First-principles data

When L10 RhV (at 9 GPa) is calculated with PBEsol, the average volume per atom is 12.8 Å³ per atom. In the lab, RhV (P4/mmm) at ambient pressure shows a volume of 13.58 Å³/atom (diffraction).
We ran PBEsol on PbInAsSe (space group R3m) (remark: doubtful: the cell is unstable against strain in DFT) and found that its elastic modulus C<sub>11</sub> is 45.50 GPa, its elastic modulus C<sub>12</sub> is 36.90 GPa, its elastic modulus C<sub>13</sub> is 30.52 GPa, its elastic modulus C<sub>33</sub> is 60.82 GPa and its elastic modulus C<sub>44</sub> is -26.30 GPa.
When Sn3SeTe2 (space group P-3m1) (-1% uniaxial strain along [0001]) is calculated with LAK, the ΔE vs. the undeformed cell is 0.498 meV per atom and the applied uniaxial stress (σ > 0 for tension) is -0.472 GPa.
We ran r2SCAN+D3(BJ) on C12H8AgN5Se3 (space group C2) and found that its ρ is 2.532 g cm⁻³, its mean nearest-neighbour (NN) spacing is 1.288 Å, its lattice constant a is 24.97 Å, its lattice parameter b is 6.355 Å, its c lattice constant is 4.694 Å and its angle between the a and c axes of the conventional cell is 93.04 °.